Simulation summary

Experimentally, BaCu (P63/mmc) has a work function of 2.5 eV. According to PBE+D3(BJ), the (10-10) surface of BaCu (P63/mmc) (11.6 Å film) has a work function φ of 2.59 eV.
According to GGA-PBE, a (100)-oriented film of Al<sub>2</sub>Cu (about 13 Å thick, with Ni for the outermost Cu) has a work function φ of 4.29 eV.
At the GGA-PBEsol level, a (110)-oriented surface of CsCl-type BeNi (9.1 Å film) shows a work function φ of 5.28 eV.
At the rev-vdW-DF2 level, a two-dimensional structure of trigonal HfSTe (P3m1, #156) (3 layers) (remark: doubtful) shows a work function φ of 4.72 eV.
According to GGA-PBE, a (100)-oriented surface of orthorhombic HfTiN (Cmmm, #65) (7.0 Å film) has a work function φ of 2.95 eV.
At the GGA-PBEsol level, a (001) film of Ta3GeSi5 (about 13 Å thick ({0001} on the underlying hexagonal axes)) shows a work function φ of 4.33 eV.
According to rVV10, a (010)-oriented surface of orthorhombic CrWB<sub>2</sub> (Amm2, #38) (7.6 Å film) (remark: doubtful) has a work function φ of 4.98 eV.
At the GGA-PBE level, the (001) surface of SnSTe (F-43m) (11.3 Å film) shows a work function φ of 5.15 eV.
According to PBE+D3(BJ), a sheet of Sc5Cl8 (C2/m) (1 layer) has a work function φ of 3.51 eV.
Measurements on the (0001) surface of Ti (P63/mmc) find a work function of 4.45 eV (hcp, (0001) face). According to GGA-PBE, a (0001)-oriented surface of hcp Ti (6.9 Å film) has a work function φ of 4.41 eV.
At the GGA-PBE level, the (100) surface of Nb2AsP (Pmm2) (15.2 Å film) shows a work function φ of 4.57 eV.
At the GGA-PBEsol level, a (110)-oriented surface of tetragonal TaTiRu<sub>2</sub> (P4/mmm, #123) (8.8 Å film) shows a work function φ of 4.66 eV.
Experiment gives the (001) surface of Ni (Fm-3m) a work function of 5.22 eV ((001) face). According to GGA-PBEsol, a (001)-oriented surface of fcc Ni (15.8 Å film) has a work function φ of 5.01 eV.
At the r²SCAN level, the (110) surface of FeAl (Pm-3m) (6.2 Å film) (remark: doubtful) shows a work function φ of 4.63 eV.
At the GGA-PBE level, a two-dimensional structure of Hf<sub>3</sub>TaTeSe<sub>7</sub> (remark: doubtful) shows a work function φ of 4.92 eV.
At the PBE+D3(BJ) level, a two-dimensional structure of trigonal TiS<sub>2</sub> (P-3m1, #164) (3 layers) shows a work function φ of 5.83 eV.